1. CoRuNi4Cu6 (space group Cm): r2SCAN (remark: doubtful: it includes the strain energy of another functional's geometry) formation energy referenced to the Pm phases of RuNi2Cu3 and CoNi2Cu3 3.182 meV/atom
2. MnFeAl (space group P4/nmm): HSE06 calculated bandgap energy 0.00 eV
3. Ta3NbW8 (space group P3m1), neutral Nb-on-Ta antisite (next to 8 W), 36-atom cell: r2SCAN DOS near E_F (about ±0.4 eV) 0.482 states/eV per atom
4. PbSnSSe (space group Cm): PET-OMat-S (machine-learned potential) V/N 27.7 Å³/atom
5. Hf2ZnIn (space group P4/mmm): LDA elastic stiffness c33 171.5 GPa, elastic stiffness c44 81.01 GPa, Voigt-Reuss-Hill Poisson ratio ν_VRH 0.311, longitudinal acoustic velocity (polycrystalline average) 4.000 km/s, shear sound speed (polycrystalline) 2.094 km/s, elastic Debye temperature θ_D 264.4 K
6. Fe7Ni2 (space group P-3m1), point defect Ag(Ni), site fraction 1/8: r2SCAN DOS near E_F (about ±0.4 eV) 0.709 states/eV per atom, spin polarization near the Fermi level -62.22 %, net spin magnetization integrated over the cell 82.6 μB, max. atomic spin moment m_s 2.925 μB
7. KNaCdSnS4 (space group I-4): sX-LDA m_e* 0.28 m_0
8. (110)-oriented PdNi3 surface (space group P4/mmm), d_slab = 5.5 Å: PBEsol mean nearest-neighbor separation 2.415 Å, extent of the slab's atomic coordinates along the surface normal 3.904 Å, shortest nearest-neighbor distance 2.348 Å
9. MgO (space group P63mc): PBEsol V/N 11.9 Å³/atom; vs observed: MgO (Fm-3m): volume 9.28 Å³/atom (77 K, diffraction)
10. Ta4W2Mo3 (space group P-3m1): HSE06 DOS near E_F (about ±0.4 eV) 0.549 states/eV per atom
11. InMnI3, (110) film, about 8 Å thick (on the ordered crystal's own axes): PBEsol (remark: not the ground state) calculated bandgap energy 1.20 eV
12. Sr2Au4InGa3 (space group P-4m2), point defect V(Ga)^0 (4-fold site), vs. pure elements, 30 atoms/cell: HSE06 (remark: doubtful: it includes the strain energy of another functional's geometry) formation energy 1.05 eV
13. Nb2O5 (space group Pbam): PBEsol (remark: doubtful) m_e* 0.72 m_0; vs observed: Nb2O5 (α): electron mass 4 m_e (oxygen-deficient, n-type, Seebeck effect)
14. Mo4TeSe2S5, sheet: r2SCAN mixing energy relative to isostructural Mo2SeS3 and Mo2Te3Se sheets -0.211 meV/atom
15. (101)-oriented Rh3Si surface (space group I4/mcm), d_slab = 10.8 Å: HSEsol DOS near E_F (about ±0.2 eV) 0.561 states/eV per atom
16. Sc2CF2 (space group R-3m), two-dimensional structure, 3-layer slab: vdW-DF2 calculated minimum vertical band gap 1.455 eV
17. L10 PdCd, point defect V(Cd)^0, Pd-rich limit, 32-atom supercell: HSE06 (remark: doubtful: it includes the strain energy of another functional's geometry) formation energy 0.71 eV
18. beta-calcium tetraborate: DD-PBE0 calculated width of the largest electronic gap close to E_F 10.29 eV, calculated HOMO-LUMO energy gap ΔE_HL 10.29 eV
19. PdNi4, (110) film, about 9 Å thick ({100} on the underlying cubic axes): r2SCAN DOS near E_F (about ±0.2 eV) 1.235 states/eV per atom, spin polarization near the Fermi level -75.68 %, max. atomic spin moment m_s 0.879 μB
20. (100)-oriented BaMgCu surface (space group P4/nmm), d_slab = 8.7 Å: LDA DOS near E_F (about ±0.2 eV) 0.723 states/eV per atom
21. (11-20)-oriented YNi2Cu surface (space group R-3m), d_slab = 8.1 Å: PBEsol surface energy σ 1.77 J/m2
22. (100)-oriented D022 MoNi3 surface (space group I4/mmm), d_slab = 3.5 Å: PBEsol WF 4.99 eV
23. Mn2GeS4 (space group I41/amd), point defect N(S), site fraction 1/16: PBEsol DOS near E_F (about ±0.4 eV) 0.656 states/eV per atom, spin polarization near the Fermi level -41.01 %, net spin magnetization integrated over the cell 15.72 μB, max. atomic spin moment m_s 2.096 μB
24. Ta2W3C5 (space group P-6m2): WC DOS near E_F (about ±0.4 eV) 0.420 states/eV per atom